Task: estimate the r2SCAN+rVV10 result for orthorhombic lanthanum orthochromite.
Answer: V/N 11.6 Å³ per atom
When LaCrO3 (Pnma) is measured, the volume is 11.71 Å³/atom (diffraction).

Task: estimate the DFT (r2SCAN) result for the (310) face of Nb$_{5}$Ga$_{2}$Sb (I4/mcm).
Answer: surface formation energy 2.16 J/m^2

Task: estimate the DFT (r2SCAN) result for the (110) face of Ta$_{4}$Ni$_{2}$C (Fd$\bar{3}$m) (spin-unpolarized).
Answer: surface formation energy 3.17 J/m^2

Q: What does DFT (r2SCAN) give for the (10$\bar{1}$0) face of YAlTeO$_{6}$ (P312)?
A: The surface formation energy is 1.50 J/m^2.

Q: What does r2SCAN+U, scaled to measurement give for larsenite (PbZnSiO$_{4}$)?
A: The photoluminescence (PL) emission energy of divalent manganese from r2SCAN with a Hubbard U correction is 1.70 eV.

Q: What does r2SCAN+rVV10 give for Bi$_{10}$Te$_{3}$ (R$\bar{3}$m)?
A: The mass per unit volume is 8.91 g/cc, the formation energy with respect to competing phases is 6 meV per atom, the crystal binding energy relative to isolated atoms is 2.62 eV/atom and the Fermi-level density of states is 0.06 per eV per atom.

Task: estimate the DFT (r2SCAN) result for BaNiTeO6 (P312).
Answer: shear modulus 48 GPa and elastic modulus (E) 124 GPa

Q: What does HSE06 with spin-orbit coupling where it matters, over all directions give for double perovskite La$_{2}$MgGeO$_{6}$?
A: The average electron effective mass is 1.17 mₑ.

Q: What does DFT (r2SCAN) give for NbMo$_{2}$ (Fmmm)?
A: The heat of formation is -0.07 eV/atom.

Task: estimate the r2SCAN+rVV10 result for Hf$_{2}$Sb$_{3}$Te (Cm).
Answer: heat of formation -0.60 eV/atom

Task: estimate the a hybrid's calculation of manganese's light (HSE06 ΔSCF on r2SCAN+U's structure, scaled to measurement) result for Mg(HSeO3)2 (P21/c).
Answer: Mn²⁺ emission energy 1.501 eV

Task: estimate the HSE06+D3 result for Cd3ZnTe4 (P-43m).
Answer: magnetization M 0.00 Bohr magnetons per atom

Task: estimate the DFT (r2SCAN) result for the (100) face of Ca$_{3}$ZnO (Pm$\bar{3}$m) (remark: on the Ca2O side of (100), nearest to Ca and Zn).
Answer: energy of dissociatively adsorbed H$_{2}$ with adjacent fragments, using the r²SCAN functional -1.21 eV

Task: estimate the DFT (r2SCAN) result for Ca$_{2}$LaAu$_{3}$ (Cmmm).
Answer: heat of formation -0.84 eV/atom

Q: What does hybrid DFT (HSE06) give for SrPbCl$_{2}$F$_{2}$ (P4mm)?
A: The calculated bandgap energy is 5.19 eV.

Task: estimate the DFT (r2SCAN) result for an interstitial sulfur atom in Al$_{7}$C$_{3}$N$_{3}$ (P6$_{3}$mc) (remark: with one N atom pushed out of its site).
Answer: volume occupied by a single inserted S atom 14.2 Å3

Q: What does DFT (r2SCAN) give for Th$_{2}$Ni$_{5}$Rh$_{5}$ (Pmmm)?
A: The K$_{0}$ is 198 GPa.

Task: estimate the DFT (r2SCAN) result for the (110) face of Ru$_{4}$Al$_{3}$B$_{2}$ (P4/mmm) (remark: on (110), with the saddle 0.30 eV below the gas).
Answer: r2SCAN activation energy for H$_{2}$O dissociation from the gas phase 0.00 eV

Task: estimate the r2SCANh result for NaAg$_{16}$Cu$_{7}$P$_{8}$S$_{32}$ (I$\bar{4}$).
Answer: calculated E$_{g}$ (with SOC) 2.21 eV, mass per unit volume 4.44 g/cc and formation energy with respect to competing phases 17 meV per atom

Q: What does hybrid DFT (HSE06) give for Li$_{2}$Zn$_{2}$Mo$_{2}$O$_{9}$ (P$\bar{3}$c1)?
A: The calculated bandgap energy is 3.74 eV.

Q: What does the study of a molecule's splitting in DFT (r2SCAN, on a path from the gas that only a learned potential relaxed) give for the (110) face of CaCu$_{3}$Mn$_{2}$Ru$_{2}$O$_{12}$ (Pn$\bar{3}$) (remark: on the second side of (110))?
A: The r2SCAN activation energy for H$_{2}$O dissociation from the gas phase is 0.00 eV.

Task: estimate the DFT (r2SCAN) result for the (0001) surface of Y6WO12 (R-3).
Answer: surface formation energy 0.89 J/m^2

Q: What does DFT (r2SCAN) give for CdNb$_{15}$N$_{16}$ (Fmm2)?
A: The magnetization M is 0.00 Bohr magnetons per atom.

Q: What does HSEsol give for ordered Hg$_{0.25}$Cd$_{0.75}$Te (I$\bar{4}$2m)?
A: The calculated E$_{g}$^dir is 1.09 eV, the mass per unit volume is 6.41 g/cc and the formation energy with respect to competing phases is 3 meV per atom.
In experiments on Hg0.25Cd0.75Te (alloy, F-43m), the optical gap is 1.03 eV (film, electrodeposited, annealed at 300 C, optical absorption).